- Sr4SnTe5 in I4/mmm, -0.75% uniaxial deformation along [001]: r2SCAN softest optical mode frequency at q = 0 (negative if unstable) -73.03 cm-1
- Be2CdSSe2 in Cmc21, keeping the Be2ZnSSe2 lattice: PET-MAD-S 1.6 (machine-learned potential) (remark: without LO-TO splitting) highest phonon wavenumber at q = 0 (without LO–TO splitting) 605 cm-1
- SrNiLiGa in R3m: r2SCAN cell length a 4.269 Å, c lattice constant 15.86 Å, mass density 4.439 g/cc, ⟨d_NN⟩ 2.615 Å
- La2Ge2Se in R-3m, +2.25% shear strain between [0001] and [11-20]: HSE12 electronic DOS in a window of about ±0.2 eV centered on the Fermi energy 0.243 states/eV per atom, strain energy 1.932 meV per atom, shear stress component 1.067 GPa
- Sr2SiO4 in I4/mmm: DD-RSH-CAM calculated minimum direct band gap 7.962 eV
- Cd4STe3 in P3m1: LDA average volume per atom 31.2 Å³ per atom
- CsSrIrH6 in F-43m: PBEsol G_H 4.43 GPa, VRH Young's modulus 12.70 GPa, elastic modulus C11 52.55 GPa, elastic modulus C12 22.57 GPa, elastic modulus C44 1.31 GPa
- Cs2BaZn2Se4 in C2/m: r2SCAN low-frequency dielectric constant 10.4
- AlB2PAs2 in Imm2: PBEsol+D3 (remark: doubtful: it includes the strain energy of another functional's geometry) E_f -0.14 eV/atom
- La2AuGe in Amm2: r2SCAN average volume per atom 27.9 Å³ per atom
- SrCu2Al in C2/m: r2SCAN cell length a 7.430 Å, b lattice parameter 4.288 Å, c lattice constant 5.858 Å, mass density 4.754 g/cc, ⟨d_NN⟩ 2.612 Å, mean Sr–neighbor distance (14 nearest neighbors) 3.437 Å
- Ba3La in I4/mmm: LDA E_f 0.15 eV/atom
- TaNb3AsN3 in Pmm2: LDA electronic DOS in a window of about ±0.2 eV centered on the Fermi energy 0.455 states/eV per atom
- ScZr2MgN in P4/mmm, (001) in-plane biaxial strain of +2.4%, no out-of-plane cell relaxation: HISS electronic DOS in a window of about ±0.2 eV centered on the Fermi energy 0.390 states/eV per atom, strain energy 21.03 meV per atom, ⟨σ_∥⟩ (tension positive) 7.244 GPa
- InAlS2 in Ima2: PBEsol average volume per atom 23.0 Å³ per atom
- TlPS2Se2 in C2: r2SCAN average volume per atom 27.7 Å³ per atom
- Sr2CuO3 in Immm, +1% uniaxial deformation along [001]: PBEsol (remark: without LO-TO splitting) highest phonon wavenumber at q = 0 (without LO–TO splitting) 534 cm-1
- WVC2 in Amm2: PBEsol (remark: without LO-TO splitting) highest phonon wavenumber at q = 0 (without LO–TO splitting) 764 cm-1
- Ga4BAs5 in I-4: GFN1-xTB (tight binding) (remark: without LO-TO splitting) highest phonon wavenumber at q = 0 (without LO–TO splitting) 503 cm-1
- Pb3CaTe4 in Cmmm: BEEF-vdW (remark: doubtful) conduction-band effective mass 0.15 m_e
- HgCdC4N4S4 in I-4, +1.5% uniaxial deformation along [100]: PBEsol softest optical mode frequency at q = 0 (negative if unstable) 30.68 cm-1, average ε_∞ 3.433, directionally averaged long-wavelength refractive index 1.853; vs measured: unstrained HgCdC4N4S4 (I-4): refractive index = 1.792 (at 530 nm, along c, 300 K)
- Ga5N3As2 in R3m, (10-10) in-plane biaxial strain of +2%, no out-of-plane cell relaxation: r2SCAN softest optical mode frequency at q = 0 (negative if unstable) 52.99 cm-1
- NaNiCl3 in R-3: HSE06 (remark: without LO-TO splitting) highest phonon wavenumber at q = 0 (without LO–TO splitting) 264 cm-1
- PtRhAl2 in I4/mmm: PBEsol average volume per atom 13.7 Å³ per atom
- BaSr2Cu6Al3 in C2/m: MACE-MPA-0 (machine-learned potential) G_H 25.97 GPa, VRH Young's modulus 65.61 GPa, highest Γ-point phonon frequency of the simulation cell 301.6 cm-1, formation energy referenced to the R-3m phases of BaCu2Al and SrCu2Al 3.184 meV per atom, ν (Hill average) 0.263, longitudinal wave velocity of the polycrystalline aggregate 4.109 km/s
- Y3TaS7 in Cmcm: r2SCAN+D3(BJ) (remark: doubtful) conduction-band effective mass 0.43 m_e
- Fr4Na4Te3Se in I4mm, [110] axis strained by +3%, remaining dimensions unchanged: HSE06 calculated band-gap energy 2.31 eV
- GaAl2BP4 in R3m: r2SCAN E_f -0.42 eV/atom
- ZnHOF in Pmn21: SevenNet-0 (machine-learned potential) average volume per atom 9.5 Å³ per atom; vs measured: ZnHOF (Pnma): volume = 9.38 Å³/atom (diffraction)
- AsSBr in P-1, at 4 GPa: rVV10 calculated band-gap energy 1.18 eV; vs measured: AsSBr (phase not stated) at ambient pressure: band gap = 2.5 eV (thermal gap from conductivity, conductivity versus temperature)
- Li2NbAsO6 in R-3: PBEsol orientationally averaged effective hole mass (harmonic average) 2.003 m_e, G_H 121.5 GPa, VRH Young's modulus 292.0 GPa, elastic modulus C11 315.4 GPa, elastic modulus C12 57.37 GPa
- Sc2PdAl3 in R-3m: PBEsol+SOC calculated band-gap energy 0.00 eV